{"formula": "rhombohedral ordered InP₀.₂As₀.₆Sb₀.₂", "sg": "R3m", "xc": "DFT-PBEsol", "average volume per atom [A^3/atom]": 28.9}
{"formula": "monoclinic Ag₂MgGeTeS₃", "sg": "Cc", "xc": "DFT-PBEsol", "average volume per atom [A^3/atom]": 23.4}
{"formula": "tetragonal Co₂NiSi₆", "sg": "I4/mmm", "xc": "DFT-PBE", "average volume per atom [A^3/atom]": 12.9}
{"formula": "monoclinic LiAg₂Cu₂Cl₅", "sg": "Cm", "xc": "DFT-PBEsol", "average volume per atom [A^3/atom]": 20.9}
{"formula": "rhombohedral SbCrO₃", "sg": "R32", "xc": "MACE-MPA-0 (machine-learned potential)", "average volume per atom [A^3/atom]": 12.8}
{"formula": "InS", "sg": "P-6m2", "xc": "MACE-MPA-0+D3(BJ) (machine-learned potential)", "average volume per atom [A^3/atom]": 27.0, "measured": "InS (Pnnm): volume = 23.29 Å³/atom (diffraction)"}
{"formula": "monoclinic InGaAlAs₃", "sg": "Pm", "xc": "PET-OMat-S (machine-learned potential)", "average volume per atom [A^3/atom]": 25.5}
{"formula": "hexagonal HfWN₂", "sg": "P6̄m2", "xc": "PET-OMat-S (machine-learned potential)", "average volume per atom [A^3/atom]": 11.0}
{"formula": "rhombohedral ZnSnTe₃", "sg": "R3m", "xc": "MACE-MPA-0 (machine-learned potential)", "average volume per atom [A^3/atom]": 29.2}
{"formula": "tetragonal TaVWSi₆", "sg": "I4mm", "xc": "DFT-PBEsol", "average volume per atom [A^3/atom]": 13.4}
{"formula": "antiperovskite Sc₃AlC", "sg": "Pm3̄m", "xc": "MACE-MPA-0 (machine-learned potential)", "average volume per atom [A^3/atom]": 18.2}
{"formula": "cubic lithium oxide (Li₂O)", "sg": "Fm3̄m", "xc": "DFT-PBEsol", "average volume per atom [A^3/atom]": 8.0, "measured": "volume = 8.26 Å³/atom (diffraction)"}
{"formula": "trigonal Cu₆In₃Al₂GaO₁₂", "sg": "P3̄1m", "xc": "BLYP", "average volume per atom [A^3/atom]": 13.1}
{"formula": "orthorhombic IrNiGeSi", "sg": "Pmc2₁", "xc": "DFT-PBEsol", "average volume per atom [A^3/atom]": 13.6}
{"formula": "orthorhombic osmium disulfide (OsS₂)", "sg": "Pnnm", "xc": "PET-MAD-S 1.6 (machine-learned potential)", "average volume per atom [A^3/atom]": 15.6, "measured": "OsS2 (Pa-3): volume = 14.79 Å³/atom (diffraction)"}
{"formula": "rhombohedral ordered SrClBr₀.₅I₀.₅", "sg": "R3m", "xc": "PET-MAD-S 1.6 (machine-learned potential)", "average volume per atom [A^3/atom]": 34.4}